First-principles data

Rb4La3AcTe8 (R-3m) / r2SCAN+rVV10 / mean atomic volume: 41.1 Å3/atom
Ag2Ru2O7 (Fd-3m) / DFT-r2SCAN / mean atomic volume: 11.7 Å3/atom
Hf3TiSe8 (R-3m) / r2SCAN+rVV10 / mean atomic volume: 25.1 Å3/atom
K2UI2Br4 (C2/m) / r2SCAN+U / mean atomic volume: 40.2 Å3/atom
CeNp3S4 (Cmmm) / DFT-r2SCAN / mean atomic volume: 22.9 Å3/atom
Ta2Co5ZnB2 (P4/mbm) / DFT-r2SCAN / mean atomic volume: 10.9 Å3/atom
Y5TeSe4 (C2/m) / r2SCAN+rVV10 / mean atomic volume: 24.6 Å3/atom
SrPtZn2Ga (Imm2) / DFT-r2SCAN / mean atomic volume: 19.9 Å3/atom
TiIrPtAl (I-4m2) / DFT-r2SCAN / mean atomic volume: 14.6 Å3/atom
La3MnPd12 (P4/mmm) / DFT-r2SCAN / mean atomic volume: 17.7 Å3/atom
Ti2Al3 (Fdd2) / DFT-r2SCAN / mean atomic volume: 16.0 Å3/atom
Cu2C4N2H3SCl (P-1) / r2SCAN+rVV10 / mean atomic volume: 11.7 Å3/atom [observed: volume 12.34 Å³/atom (298 K, diffraction)]